Crystal & Symmetry & System & observed & Method & Average volume per atom [Å³/atom] \\
\hline
C$_{8}$H$_{18}$As$_{2}$O$_{4}$ & C2/m, monoclinic & - & - & r²SCAN+D3(BJ) & 10.4 \\
thallium ytterbium oxide (TlYbO$_{2}$) & R$\bar{3}$m, rhombohedral & - & - & HSE06 hybrid DFT & 16.1 \\
V$_{12}$GeAs$_{3}$ & Fm$\bar{3}$, cubic & - & - & GGA-PBEsol & 12.9 \\
AuSb$_{3}$O$_{6}$ & P2/m, monoclinic & at 5 GPa & - & r2SCAN meta-GGA & 14.3 \\
SnGe$_{3}$O$_{8}$ & C2/m, monoclinic & uniaxial strain ∥ [100]: -2% & - & rigid-ion Morse (force field) & 9.9 \\
cobalt nickel germanide (CoNi$_{3}$Ge$_{2}$) & P3m1, trigonal & - & - & PET-OMat-S (machine-learned potential) & 11.8 \\
tetragonal ordered PbS$_{0.25}$Se$_{0.25}$Te$_{0.5}$ & P4/mmm & - & - & GFN1-xTB (tight binding) & 27.6 \\
Mg$_{3}$La$_{3}$Pt$_{2}$Pd intermetallic & P$\bar{6}$2m, hexagonal & - & - & r2SCAN meta-GGA & 23.6 \\
Ca4As2ClI & R3m & R3m order with 20% unlike pairs & - & GGA-PBEsol & 28.1 \\
hafnium germanide (Hf$_{2}$Ge) & I4/mcm, tetragonal & - & - & WC & 18.9 \\
Mg$_{7}$S$_{2}$Te$_{5}$ & R3m, rhombohedral & - & - & MACE-MPA-0 (machine-learned potential) & 31.0 \\
platinum cobalt lead oxide (PtCoPb$_{2}$O$_{6}$) & R$\bar{3}$, rhombohedral & - & - & r2SCAN meta-GGA & 12.2 \\
SrPbSSe & R3m & - & - & SCAN+rVV10 & 28.4 \\
ZrAlNi$_{6}$ intermetallic & P4/mmm, tetragonal & - & - & HISS & 11.7 \\
NbMo$_{3}$Se$_{7}$Te & P3m1, trigonal & - & - & rev-vdW-DF2 & 21.4 \\
L12 Cu$_{3}$Al & - & - & - & EAM (force field) & 13.3 \\
Hg$_{3}$Mg$_{3}$SSe$_{5}$ & P3m1, trigonal & - & - & vdW-DF-cx & 28.1 \\
Ge$_{3}$Si$_{2}$C & Cm, monoclinic & (001) biaxial strain, ε = -2% & - & GGA-PBEsol & 17.1 \\
barium strontium copper oxide (BaSrCu$_{3}$O$_{5}$) & Pm, monoclinic & - & - & SevenNet-l3i5 (machine-learned potential) & 14.6 \\
sodium lanthanum zirconium oxide (NaLaZr$_{2}$O$_{6}$) & P4/mmm, tetragonal & - & - & MACE-MPA-0 (machine-learned potential) & 14.4 \\
vanadium ditelluride & P$\bar{3}$m1, trigonal & - & VTe2 (C2/m): volume = 24.47 Å³/atom (diffraction) & rVV10 & 26.6 \\
CBrAs & R3m, rhombohedral & (0001) biaxial strain, ε = -1% & - & PET-OMat-S+D3(BJ) (machine-learned potential) & 27.9 \\
Ti$_{4}$GaC$_{2}$O & P$\bar{6}$m2, hexagonal & - & - & GGA-PBEsol & 11.5 \\
calcium tellurite & P2$_{1}$/c, monoclinic & - & CaTeO3 (P-1): volume = 16.44 Å³/atom (250 K, diffraction) & r2SCAN meta-GGA & 15.4 \\
Ni$_{2}$Cu$_{4}$Al$_{9}$ intermetallic & P$\bar{3}$m1, trigonal & - & - & SevenNet-0 (machine-learned potential) & 14.5 \\
cadmium hexafluorozirconate & R$\bar{3}$, rhombohedral & - & - & MS-B86bl & 19.7 \\
AuS$_{2}$Br & C222$_{1}$, orthorhombic & - & - & DFT-LDA & 24.7 \\
NbW2 & Fd-3m & - & - & r2SCAN meta-GGA & 17.5 \\
Pd$_{2}$Fe$_{2}$Co$_{3}$ intermetallic & R3m, rhombohedral & - & - & GGA-PBEsol & 12.1 \\
manganese nickel nitride (Mn$_{7}$NiN$_{2}$) & P4/mmm, tetragonal & - & - & MACE-MPA-0 (machine-learned potential) & 10.5 \\
Ta$_{2}$MoAl$_{8}$Ni intermetallic & P3m1, trigonal & - & - & GGA-PBEsol & 14.8 \\
Ba$_{4}$Mg$_{3}$Al intermetallic & P4/mmm, tetragonal & - & - & rMS-RPBEl & 41.0 \\